BiCuO4 (space group Cmmm), -0.5% biaxial strain in the (001) plane by SCAN -> density of electronic states g(E) within roughly 0.2 eV on either side of the Fermi level 0.374 states/eV per atom
La4Y2O9 (space group P-3m1, #164) by r2SCAN+D3(BJ)-ATM -> orientationally averaged effective hole mass (harmonic average) 2.132 m0
Li2HgSiS3Te (space group Cm, #8) by DFT-PBEsol -> bulk modulus 39 GPa
Rb2Pd3Se4 (space group Fmmm, #69) by SevenNet-l3i5 (machine-learned potential) -> isotropic shear modulus μ (Hill approximation) 3.58 GPa, Young's modulus E in the Hill approximation 9.97 GPa, Poisson's ratio (Voigt–Reuss–Hill average) 0.392, longitudinal acoustic velocity (polycrystalline average) 1.983 km/s, transverse elastic wave velocity in the polycrystal 0.836 km/s, Debye temperature from elastic wave velocities 91.55 K; vs lab value: Rb2Pd3Se4 (orthorhombic Fddd, layered kagome): Debye temperature 143 K (calorimetric, thermal-relaxation calorimetry)